First-principles data

Formula & Space group & measured & Functional & Result \\
\hline
Sn2GeSe3 & P3m1 & - & r2SCAN+rVV10 & gap slope with pressure -71.3 meV/GPa; calculated gap slope with log volume 2.44 eV; calculated least direct gap slope with log volume 2.58 eV; hydrostatic bulk modulus 34.2 GPa \\
monoclinic Mg2TaNi3Sb3 & No. 9 & - & DFT (r2SCAN) & gap slope with pressure 6.5 meV/GPa; calculated gap slope with log volume -0.72 eV; calculated least direct gap slope with log volume 0.14 eV; hydrostatic bulk modulus 112 GPa \\
TiSnF6 & Fm-3m & - & DFT (r2SCAN) & gap slope with pressure -169 meV/GPa; calculated gap slope with log volume 9.43 eV; calculated least direct gap slope with log volume 9.43 eV; hydrostatic bulk modulus 55.9 GPa \\
tetragonal Zn3Mn9O16 & No. 115 & - & r2SCAN+U & gap slope with pressure -14.1 meV/GPa; calculated gap slope with log volume 2.12 eV; calculated least direct gap slope with log volume 2.09 eV; log moment slope with log volume 0.20; hydrostatic bulk modulus 150 GPa \\
monoclinic Y3IrO7 & No. 11 & - & DFT (r2SCAN) & gap slope with pressure -10.1 meV/GPa; calculated gap slope with log volume 1.54 eV; calculated least direct gap slope with log volume 1.63 eV; log moment slope with log volume 0.20; hydrostatic bulk modulus 151 GPa \\
hexagonal CaAs2O6 & No. 193 & - & DFT (r2SCAN) & gap slope with pressure 54.8 meV/GPa; calculated gap slope with log volume -6.81 eV; calculated least direct gap slope with log volume -7.81 eV; hydrostatic bulk modulus 124 GPa \\
Ca2VO3 & Immm & - & r2SCAN+U & gap slope with pressure -12.1 meV/GPa; calculated gap slope with log volume 1.62 eV; calculated least direct gap slope with log volume 1.53 eV; log moment slope with log volume 0.21; hydrostatic bulk modulus 134 GPa \\
cubic perovskite CsCaH3 & - & - & DFT (r2SCAN) & gap slope with pressure -40.7 meV/GPa; calculated gap slope with log volume 1.01 eV; calculated least direct gap slope with log volume 1.01 eV; hydrostatic bulk modulus 24.8 GPa \\
Sr3GeS4 & Pmn21 & - & r2SCAN+rVV10 & gap slope with pressure -56.5 meV/GPa; calculated gap slope with log volume 2.64 eV; calculated least direct gap slope with log volume 2.64 eV; hydrostatic bulk modulus 46.8 GPa \\
ZnO & I4cm & ZnO (P63mc): pressure slope of the gap = 24.7 meV/GPa; ZnO (wurtzite, P63mc): bulk modulus = 142.6 GPa & DFT (r2SCAN) & gap slope with pressure 10.7 meV/GPa; calculated gap slope with log volume -1.41 eV; calculated least direct gap slope with log volume -1.41 eV; hydrostatic bulk modulus 132 GPa \\
α-TeO2 & - & bulk modulus = 44.45 GPa (tetragonal, 293 K, isothermal, Hill average from single-crystal constants, ultrasonic pulse) & DFT (r2SCAN) & gap slope with pressure 26.0 meV/GPa; calculated gap slope with log volume -1.03 eV; calculated least direct gap slope with log volume -1.28 eV; hydrostatic bulk modulus 39.6 GPa \\
cubic HfSnF6 & No. 225 & - & DFT (r2SCAN) & gap slope with pressure -104 meV/GPa; calculated gap slope with log volume 5.66 eV; calculated least direct gap slope with log volume 5.66 eV; hydrostatic bulk modulus 54.6 GPa \\
orthorhombic YSiO2N & No. 63 & - & DFT (r2SCAN) & gap slope with pressure 15.5 meV/GPa; calculated gap slope with log volume -2.02 eV; calculated least direct gap slope with log volume -2.02 eV; hydrostatic bulk modulus 131 GPa \\
Ca3Ga2As4 & Pnnm & - & DFT (r2SCAN) & gap slope with pressure -7.8 meV/GPa; calculated gap slope with log volume 0.38 eV; calculated least direct gap slope with log volume 0.38 eV; hydrostatic bulk modulus 48.9 GPa \\
monoclinic CdGeO3 & No. 15 & - & DFT (r2SCAN) & gap slope with pressure 11.8 meV/GPa; calculated gap slope with log volume -1.20 eV; hydrostatic bulk modulus 102 GPa \\
monoclinic La2PN & No. 13 & - & DFT (r2SCAN) & gap slope with pressure -54.9 meV/GPa; calculated gap slope with log volume 2.97 eV; calculated least direct gap slope with log volume 2.80 eV; hydrostatic bulk modulus 54.0 GPa \\